Simulation summary

| formula | space group | case | theory | theoretical electronic band gap [eV] | measured |
|---|---|---|---|---|---|
| BrCl2Ga | C2/m | at 3 GPa | mTASK | 5.5 | - |
| LaSc2AlN4 | R3m | on the lattice of YSc2AlN4 | DFT (PBEsol) | 0.0 | - |
| CaSnTe2 | R-3m | - | DD-r2SCANH | 1.7 | - |
| Ni5V | C2/m | +1% uniaxial strain along [001] | r2SCAN meta-GGA | 0.0 | - |
| S3SeSn2 | Ima2 | -1% biaxial strain in the (001) plane | r2SCAN meta-GGA | 1.1 | - |
| NaO8SbW2 | I-4 | - | r2SCAN0 | 4.2 | - |
| F4InLi | Cmmm | - | HSE12 | 7.2 | - |
| ZnS | P3m1 | -1% biaxial strain in the (11-20) plane | DFT-LDA | 1.9 | unstrained ZnS (phase not stated): band gap 3.54 eV (298 K) |
| Sn2Si3Ge3 | Pm | - | r2SCAN meta-GGA | 0.2 | - |
| Se3Sr4Te | I4/mmm | - | ωB97X | 7.2 | - |
| AuCuGa2Se2Te2 | C2 | - | HISS | 0.8 | - |
| AlCuTiZn | F-43m | - | OFR2 | 0.0 | - |
| Ag3Zr2 | I4/mmm | - | HISS | 0.0 | - |
| PbAg2S2 | P-3m1 | - | PBE0+SOC | 1.4 | - |
| Al2As2GaSb | I-4m2 | +0.75% uniaxial strain along [100] | DFT (PBEsol) | 0.8 | - |
| O4SnZr | Cmmm | at 2 GPa | GW (G0W0 from PBE) | 3.9 | - |
| chalcostibite CuS2Sb | - | - | DSH | 1.8 | band gap 1.4 eV (powder, diffuse reflectance) |
| hexagonal Sb2Te | P-3m1 | +1% biaxial strain in the (0001) plane | r2SCAN+D3(BJ) | 0.0 | - |
| AgF6GeTl | P312 | - | TASK | 4.9 | - |
| C49 Si2Zr | - | -3% biaxial strain in the (001) plane, other dimensions held | HSE06 hybrid DFT | 0.0 | unstrained Si2Zr (Cmcm): band gap 0 eV (metallic, no gap) |
| AlIn2P2Sb2Ti | P1 | - | DFT (PBEsol) | 0.0 | - |
| Be6OS5 | P31m | -0.8% biaxial strain in the (0001) plane | DD-r2SCANH | 5.1 | - |
| MgZn4Se3Te2 | Cm | +1% biaxial strain in the (001) plane | HSE12s | 2.3 | - |
| O2SScY | P4mm | - | WC | 3.1 | - |